MACE-MPA-0+D3(BJ) (machine-learned potential) run on tetragonal potassium mercury oxide (K2HgO2) in I4/mmm, tetragonal finished: mean atomic volume = 22 Å³ per atom; vs observed: volume = 21.42 Å³/atom (diffraction)
LDA run on orthorhombic La1 O1 S1 in Cmce, orthorhombic finished: mean atomic volume = 19 Å³ per atom; vs observed: volume = 19.43 Å³/atom (diffraction)
MACE-MPA-0 (machine-learned potential) run on monoclinic Al2 Ga4 P3 Sb3 in Cm, monoclinic finished: mean atomic volume = 25 Å³ per atom
LDA run on ScGeSbTe4 in R3m finished: mean atomic volume = 28 Å³ per atom
LAK run on cubic ordered InAs0.75P0.25 in P-43m, cubic finished: mean atomic volume = 29 Å³ per atom
PBEsol run on ferroelectric LiTaO3 in R3c finished: mean atomic volume = 11 Å³ per atom; vs observed: volume = 10.57 Å³/atom (293 K, diffraction)
PBEsol run on tetragonal ordered Mg0.5Cd0.5Cu2 in I-4m2, tetragonal finished: mean atomic volume = 14 Å³ per atom
GFN1-xTB (tight binding) run on monoclinic ordered Sn0.125Si0.875 in C2/m, monoclinic finished: mean atomic volume = 23 Å³ per atom
PBE run on tetragonal ordered Ba0.25Sr0.75FI in I4mm, tetragonal finished: mean atomic volume = 31 Å³ per atom
PBE run on monoclinic barium silver hafnium oxide (BaAg2HfO4) in C2/m, monoclinic finished: mean atomic volume = 19 Å³ per atom
PET-OMat-S+D3(BJ) (machine-learned potential) run on rhombohedral Bi1 Sb1 Te3 in R3m, rhombohedral finished: mean atomic volume = 33 Å³ per atom
PBEsol run on tetragonal ordered CdSe0.5S0.5 in P-4m2, tetragonal finished: mean atomic volume = 26 Å³ per atom
MACE-MPA-0 (machine-learned potential) run on monoclinic Co-Pd compound Co6Pd in C2/m, monoclinic finished: mean atomic volume = 12 Å³ per atom
Stillinger-Weber (force field) run on Hg2ZnTeS2 in Imm2 finished: mean atomic volume = 26 Å³ per atom
MACE-MPA-0 (machine-learned potential) run on wurtzite CdS finished: mean atomic volume = 26 Å³ per atom; vs observed: volume = 25.12 Å³/atom (diffraction)
PBEsol run on monoclinic C3 Mo1 N3 Nb2 Ta2 W1 in Cm, monoclinic finished: mean atomic volume = 10 Å³ per atom
SevenNet-l3i5 (machine-learned potential) run on tetragonal Fe-Ni compound FeNi2 in I4/mmm, tetragonal finished: mean atomic volume = 11 Å³ per atom
PBEsol run on rhombohedral Co-Al compound CoAl in R-3m, rhombohedral finished: mean atomic volume = 12 Å³ per atom
r2SCAN run on rhombohedral ordered Mg0.5Zn0.5Sn0.5Ge0.5O3 in R3, rhombohedral finished: mean atomic volume = 11 Å³ per atom
PBEsol run on monoclinic ordered Cd0.5Zn0.5Se in Cm, monoclinic finished: mean atomic volume = 25 Å³ per atom
SevenNet-l3i5 (machine-learned potential) run on orthorhombic scandium tantalum germanide (ScTaGe4) in F222, orthorhombic finished: mean atomic volume = 17 Å³ per atom
SevenNet-0 (machine-learned potential) run on orthorhombic Al1 As2 Ga2 Sb1 in Imm2, orthorhombic finished: mean atomic volume = 26 Å³ per atom
SevenNet-0 (machine-learned potential) run on elpasolite K2LiAlF6 finished: mean atomic volume = 13 Å³ per atom; vs observed: volume = 12.06 Å³/atom (diffraction)
LDA run on diamond cubic Si in Fd-3m, cubic finished: mean atomic volume = 20 Å³ per atom; vs observed: volume = 20.02 Å³/atom (298 K, diffraction)